Q: What does GGA-PBEsol give for CHf2N (space group Pmma)?
A: The mean atomic volume is 11.8 Å³ per atom.

Task: estimate the HSE06+D3(BJ) result for zirconium trisulfide (ZrS3) (space group P21/m) ((001) plane strained biaxially by -1.2%).
Answer: computed minimum direct energy gap 1.967 eV
In experiments on unstrained ZrS3 (ZrSe3 type, P21/m), the smallest direct gap is 2.57 eV (single crystal, E perpendicular to b, optical absorption).

Q: What does GGA-PBEsol give for LaAl2Si2 (space group P-3m1) (+3% biaxial strain in the (0001) plane, other dimensions held) (remark: without LO-TO splitting)?
A: The highest optical phonon frequency at Γ is 330 cm-1.

Task: estimate the GW (G0W0 from PBE) result for ordered Mg0.75Hg0.25S (space group P-43m) (under an applied pressure of 3 GPa).
Answer: computed band gap 3.39 eV

Q: What does HSE give for ordered In0.625Al0.375Sb (space group Cm)?
A: The lowest ω_opt(Γ) (< 0 if imaginary) is 32.94 cm-1.

Task: estimate the AM05 result for Ti4RhPd (space group P4/mmm) (remark: without LO-TO splitting).
Answer: highest optical phonon frequency at Γ 332 cm-1

Task: estimate the GFN1-xTB (tight binding) result for InGaAlAs3 (space group Cm).
Answer: mean atomic volume 23.5 Å³ per atom

Q: What does HISS give for SrGe4O9 (space group C2) (remark: doubtful)?
A: The hole effective mass mh* harmonically averaged over directions is 1.634 m_0.

Task: estimate the GFN1-xTB (tight binding) result for rock-salt InAs (space group Fm-3m) (-1% biaxial strain in the (001) plane) (remark: without LO-TO splitting).
Answer: highest optical phonon frequency at Γ 224 cm-1
When unstrained InAs (zincblende, F-43m) is measured, the highest zone-centre phonon is 217.4 cm⁻¹ (300 K, polarized micro-Raman).

Task: estimate the r2SCAN+D3(BJ) result for I2O4Sr (space group Ccce).
Answer: computed minimum direct energy gap 0.989 eV

Task: estimate the HSE result for Ba2CrNbO2S4 (space group I4/mmm) (remark: not the ground state).
Answer: net magnetic moment μ 0.30 μB/atom

Q: What does mBEEF give for Ba2GaO6Ta (space group Fm-3m) (remark: doubtful)?
A: The CBM effective mass is 1.36 m_0.